Simulation summary

juangodoyite Na2CuC2O6 [P21/c], Mn substituting for Na, 1 in 8 by DFT (PBEsol) => lattice parameter a 5.594 Å, b 8.074 Å, cell parameter along the c axis 6.168 Å, doped-site bond distance d_avg, averaged over the 6 nearest neighbours 2.240 Å, ΔV_atom/V_atom -1.313 %
ordered Si0.5Sn0.5 [P2/m, no. 10], neutral interstitial Sn, 24-site supercell, μ_Sn at the Sn-rich limit by PET-OMAD-S (machine-learned potential) => formation enthalpy 1.58 eV
V4AuCuC2 [P-6m2], Ni substituting for Cu, 1 in 4 by DFT (PBEsol) => substitutional energy -0.30 eV
Bi2Se3O10 [C2/c], P substituting for Se (3-fold site), 1 in 6 by r2SCAN+D3(BJ)-ATM => total spin moment m_s of the cell 1 μB, maximum site-projected spin moment 0.191 μB
(10-10) La2Sr surface [P-3m1, no. 164], 13.1 Å thick by DFT (PBEsol) => electronic DOS in a window of about ±0.2 eV centered on the Fermi energy 1.765 states/eV per atom
Ti2NbSn [P42/mmc], Zr substituting for Nb, 1 in 8 by HSE06 hybrid DFT => electronic DOS in a window of about ±0.4 eV centered on the Fermi energy 0.951 states/eV per atom
IrMgNbNi [F-43m, no. 216], substitutional Ag on the Ir site, 1 out of 8 by MS-B86bl => electronic DOS in a window of about ±0.4 eV centered on the Fermi energy 0.789 states/eV per atom
LaRuGe3 [I4mm], (100) surface, 6.6 Å film by HSE03+SOC => computed energy gap 0.00 eV
Co2Ga3Ni [P-3m1, no. 164] by HSE06 hybrid DFT (remark: doubtful: it includes the strain energy of another functional's geometry) => formation energy -0.31 eV/atom
Ca2CuIrN [P4/mmm, no. 123], substitutional Sb on the Ir site, 1 out of 6 by SevenNet-l3i5 (machine-learned potential) => substitutional energy 0.27 eV
InSn3Te4 [P4/mmm], Pb substituting for Sn (site 1 of 2), 1 in 12 by PET-OMAD-S (machine-learned potential) => substitutional energy -0.11 eV
(11-20) NZnZr2 surface [R-3m, no. 166], 9.8 Å thick by vdW-DF-cx => electronic DOS in a window of about ±0.2 eV centered on the Fermi energy 0.576 states/eV per atom
(100) MnV10 surface [C2/m, no. 12], 13.7 Å thick by r2SCAN meta-GGA => electron work function 3.86 eV
Cd2OSe [I-42d, no. 122] by DFT (PBEsol) => formation energy -0.75 eV/atom
Br2Hg [P-3m1, no. 164], neutral vacant Br site, supercell size: 27 atoms by HSE06+D3(BJ) => computed largest gap near E_F 2.346 eV, computed E_LUMO − E_HOMO 0.000 eV [observed: undoped Br2Hg (Cmc21): band gap = 3.3 eV]
α-Li2O, substitutional Cd on the Li site, 2.5% Cd doping by MVS => total spin moment m_s of the cell 0.998 μB, maximum site-projected spin moment 0.196 μB